Computed values

Q: What does MACE-MPA-0 (machine-learned potential) give for In2Ge2O7 [C2/m] (at p = 12 GPa)?
A: The atomic volume is 12.4 Å³ per atom.
Experimentally, In2Ge2O7 (C2/m) at ambient pressure has a volume of 12.73 Å³/atom (300 K, diffraction).

Q: What does HSE06 give for LuCuGe [P6_3mc]?
A: The min. optical phonon freq. at Γ (imag. as negative) is 97.77 cm^-1.

Task: estimate the WC result for SnO2 [C2/m].
Answer: calculated band gap 0.83 eV
Measurements on SnO2 (P42/mnm) find a band gap of 3.6 eV (bulk).

Q: What does PET-OMAD-S (machine-learned potential) give for Pd2AgZn [Fm-3m]?
A: The min. optical phonon freq. at Γ (imag. as negative) is 144.5 cm^-1.

Task: estimate the r²SCAN result for Sr2HfZrP4 [P2/m].
Answer: incompressibility 82 GPa

Q: What does HSE06 give for Au4AgIn [C2/m] (uniaxially strained by -1.6% along [001])?
A: The min. optical phonon freq. at Γ (imag. as negative) is 39.84 cm^-1.

Q: What does r²SCAN give for Mg2Ge2PBi3 [C2]?
A: The formation energy per atom is -0.05 eV per atom.

Task: estimate the PBEsol result for CuAlTe2 [P-4m2].
Answer: calculated band gap 0.74 eV
As measured, CuAlTe2 (I-42d) has a band gap of 2.06 eV.

Task: estimate the MACE-MPA-0 (machine-learned potential) result for Sr2MgZnN [P4/mmm] (remark: without LO-TO splitting).
Answer: maximum zone-center phonon frequency (no LO-TO splitting) 436 cm^-1

Q: What does LDA give for AgAlSnTe4 [I-4]?
A: The Debye temperature (elastic) is 181.4 K.

Task: estimate the PBEsol result for HfIr2Ga [I4/mmm].
Answer: C13 188.5 GPa, C33 356.4 GPa, C44 105.4 GPa, Hill-averaged Poisson ratio 0.326, isotropic aggregate V_P 4.618 km/s and aggregate shear-wave velocity V_S 2.347 km/s

Q: What does HSE06 give for ordered Rb0.2Cs0.6K0.2F [Cm]?
A: The VRH shear modulus G is 11.72 GPa, the VRH Young's modulus is 30.21 GPa, the highest zone-center phonon frequency of the computed cell is 218.6 cm^-1, the formation energy referenced to the C2/m phases of RbK4F5 and RbCs4F5 is 11.34 meV per atom, the Hill-averaged Poisson ratio is 0.288 and the isotropic aggregate V_P is 3.108 km/s.

Task: estimate the r2SCAN+D3(BJ) result for Au2P2TeSe3 [P1].
Answer: volumetric mass density 6.928 g/cc, mean nearest-neighbour distance 2.262 angstrom, a 5.816 angstrom, lattice constant b 5.819 angstrom, lattice parameter c 6.359 angstrom and Te-site bond distance averaged over the first neighbor shell 2.534 angstrom

Task: estimate the HSE06 result for Y2CoPtC [P4/mmm].
Answer: density of states within about 0.2 eV of the Fermi energy 0.349 states/eV per atom

Q: What does HSE06 give for ordered Na0.5Li0.5InSe2 [I-4] (using the NaLiGa2Se4 cell parameters)?
A: The calculated minimum vertical band gap is 2.690 eV.

Task: estimate the LDA result for B3AlN3As [Pm].
Answer: density of states within about 0.4 eV of the Fermi energy 0.147 states/eV per atom

Q: What does MACE-MPA-0 (machine-learned potential) give for Sr2AuO4 [I4/mmm] (on the lattice of Sr2CuO4) (remark: without LO-TO splitting)?
A: The maximum zone-center phonon frequency (no LO-TO splitting) is 786 cm^-1.

Task: estimate the LDA result for AlNbO4 [Cmmm] (uniaxially strained by -1.5% along [100]).
Answer: elastic strain energy 4.668 meV per atom and σ_uniaxial (tensile > 0) -9.531 GPa

Task: estimate the BEEF-vdW result for LaNaOS [P4/nmm].
Answer: C33 90.06 GPa, C44 16.28 GPa, Hill-averaged Poisson ratio 0.298, isotropic aggregate V_P 4.690 km/s, aggregate shear-wave velocity V_S 2.518 km/s and Debye temperature (elastic) 306.4 K

Task: estimate the r²SCAN result for MgHfSiO5 [Cc] (remark: doubtful).
Answer: orientationally averaged effective hole mass (harmonic average) 4.269 m_0

Task: estimate the MACE-MPA-0 (machine-learned potential) result for ordered Ba0.5Ca0.5Cu2Si2 [Cmmm] (remark: without LO-TO splitting).
Answer: maximum zone-center phonon frequency (no LO-TO splitting) 352 cm^-1

Task: estimate the evGW0@r2SCAN result for Sn2Pb2S2TeSe [Pm].
Answer: calculated minimum vertical band gap 1.395 eV

Task: estimate the HSE06 result for NaHf2N3 [P-3m1] (ε_biax = -0.5% in the (0001) plane).
Answer: atomic volume 12.5 Å³ per atom

Task: estimate the PBEsol result for MoCu4 [R-3m].
Answer: atomic volume 12.4 Å³ per atom